First-principles data

| formula | space group | theory | remark | result | measured |
|---|---|---|---|---|---|
| monoclinic V3CsO8 | P21/m, No. 11 | r2SCAN | - | gap slope with pressure 19.2 meV/GPa; computed gap slope with log volume -0.56 eV; hydrostatic bulk modulus 29.1 GPa | - |
| monoclinic CaSO3 | P21/m, No. 11 | r2SCAN | - | gap slope with pressure -9.7 meV/GPa; computed gap slope with log volume 0.66 eV; computed least direct gap slope with log volume 0.70 eV; hydrostatic bulk modulus 68.7 GPa | - |
| Ca11Si4O18S | I4/mmm | r2SCAN | - | gap slope with pressure 26.2 meV/GPa; computed gap slope with log volume -2.85 eV; computed least direct gap slope with log volume -2.85 eV; hydrostatic bulk modulus 109 GPa | - |
| tetragonal In2AgLiSe4 | I-4, No. 82 | r2SCAN+rVV10 | - | gap slope with pressure 53.2 meV/GPa; computed gap slope with log volume -2.29 eV; computed least direct gap slope with log volume -2.29 eV; hydrostatic bulk modulus 43.1 GPa | - |
| V2SiO5 | Fddd | r2SCAN+U | - | gap slope with pressure -6.6 meV/GPa; computed gap slope with log volume 1.29 eV; computed least direct gap slope with log volume 1.11 eV; log moment slope with log volume 0.29; hydrostatic bulk modulus 196 GPa | - |
| orthorhombic Zn3V2O18P4 | Fmm2, No. 42 | r2SCAN | - | gap slope with pressure -2.7 meV/GPa; computed gap slope with log volume 0.13 eV; computed least direct gap slope with log volume 0.03 eV; hydrostatic bulk modulus 48.5 GPa | - |
| Sr2VMoO6 | Fmm2 | r2SCAN+U | - | gap slope with pressure -15.1 meV/GPa; computed gap slope with log volume 2.66 eV; computed least direct gap slope with log volume 2.42 eV; log moment slope with log volume 0.61; hydrostatic bulk modulus 176 GPa | - |
| AgSiBO4 | I-4 | r2SCAN | - | gap slope with pressure 5.0 meV/GPa; computed gap slope with log volume -0.68 eV; computed least direct gap slope with log volume -1.69 eV; hydrostatic bulk modulus 136 GPa | - |
| norsethite BaMgC2O6 | R-3m, No. 166 | r2SCAN | - | gap slope with pressure 12.0 meV/GPa; computed gap slope with log volume -0.88 eV; computed least direct gap slope with log volume -1.46 eV; hydrostatic bulk modulus 73.9 GPa | BaMgC2O6 (R-3c): bulk modulus 66.2 GPa (single crystal, single-crystal X-ray diffraction in a diamond-anvil cell) |
| monoclinic ScP2O7 | P21, No. 4 | r2SCAN | - | gap slope with pressure 13.5 meV/GPa; computed gap slope with log volume -0.65 eV; computed least direct gap slope with log volume 0.11 eV; log moment slope with log volume 0.08; hydrostatic bulk modulus 48.6 GPa | - |
| orthorhombic AgTbBaTe3 | Cmcm, No. 63 | r2SCAN+rVV10 | 4f levels left out | gap slope with pressure -55.1 meV/GPa; computed gap slope with log volume 2.24 eV; computed least direct gap slope with log volume 1.08 eV; hydrostatic bulk modulus 40.6 GPa | - |
| C22H23ClN2O3 | P1 | r2SCAN+rVV10 | - | gap slope with pressure -18.4 meV/GPa; computed gap slope with log volume 0.22 eV; computed least direct gap slope with log volume -0.16 eV; hydrostatic bulk modulus 12.2 GPa | - |